InAlLaN3 (P3m1, #156) by r2SCAN meta-GGA -> CBM effective mass 0.51 mₑ
MoWS2Se2 (P-6m2, #187) by DFT-LDA -> harmonic average of the effective mass of holes over crystal directions 0.770 mₑ, Voigt–Reuss–Hill shear modulus 44.96 GPa, modulus of elasticity (Hill average) 107.6 GPa, elastic stiffness c11 230.3 GPa, elastic stiffness c12 50.84 GPa
AuMg2Ge (F-43m, #216) by PET-OMat-S (machine-learned potential) (remark: without LO-TO splitting) -> highest phonon wavenumber at q = 0 (without LO–TO splitting) 242 cm^-1
Ni2In (P63/mmc), on the lattice of Cu2In by vdW-DF -> magnetic moment per atom 0.00 μB/atom
ScVCu2 (P4/mmm) by DFT (PBEsol) -> magnetic moment per atom 0.38 μB/atom
buetschliite (CaK2C2O6), +4.5% uniaxial strain along [1-100] by GLLB-SC -> CBM effective mass 1.60 mₑ
w-InN by DFT (PBEsol) -> Voigt–Reuss–Hill shear modulus 53.78 GPa, modulus of elasticity (Hill average) 142.5 GPa, elastic stiffness c11 214.6 GPa, elastic stiffness c12 107.3 GPa, elastic stiffness c13 88.98 GPa, elastic stiffness c33 222.3 GPa; vs measured: C12 104 GPa (wurtzite, 300 K); InN (P63mc): C11 225 GPa (film, grazing-incidence inelastic x-ray scattering), C13 108 GPa (film, grazing-incidence inelastic x-ray scattering), C33 265 GPa (film, grazing-incidence inelastic x-ray scattering)
PbSn2Si (P21/m, #11) by DFT-LDA -> formation energy 0.17 eV/atom
GeSiCSn (P3m1, #156) by rSCAN -> DOS within ~0.2 eV of EF 0.041 states/eV per atom
Ni5Pd4Fe2Mn (Pmm2, #25) by DFT (PBEsol) -> magnetic moment per atom 1.19 μB/atom
RuVSi (F-43m, #216) by r2SCAN meta-GGA -> formation energy -0.30 eV/atom
ordered Ge0.375Si0.625 (Cm, #8), -1.5% biaxial strain in the (100) plane by GFN1-xTB (tight binding) -> average volume per atom 23.3 Å³ per atom
Al2GaScN4 (P-42m, #111), -0.8% biaxial strain in the (001) plane by DFT (PBEsol) -> E(ε) − E(0) 0.993 meV per atom, mean biaxial stress (tension positive) -1.655 GPa
LaB5P (P4mm) by MACE-MPA-0 (machine-learned potential) -> elastic stiffness c44 33.65 GPa, νH 0.327, speed of sound (longitudinal, polycrystalline) 7.706 km s⁻¹, aggregate shear-wave velocity VS 3.912 km s⁻¹, Debye temperature derived from elastic moduli 571.8 K
MnO (R-3m, #166) by DFT (PBE) -> theoretical energy band gap 0.98 eV; vs measured: MnO (Fm-3m): band gap 3.7 eV
LaB6 (Pm-3m, #221) by DFT (PBEsol) (remark: without LO-TO splitting) -> highest phonon wavenumber at q = 0 (without LO–TO splitting) 1293 cm^-1; vs measured: highest zone-centre phonon 1256 cm⁻¹ (single crystal, A1g mode, highest of the Raman-active modes, Raman scattering)